rock salt zinc oxide | r2SCAN+D4 (remark: without LO-TO splitting) | highest phonon wavenumber at q = 0 (without LO–TO splitting): 247 1/cm [lab value: ZnO (P63mc): highest zone-centre phonon 551.7 cm⁻¹ (single crystal, 10 K, inelastic neutron scattering)]
calcium bismuthide (Ca3Bi2) (space group P-3m1) | PBEsol | volume: 33.8 Å3/atom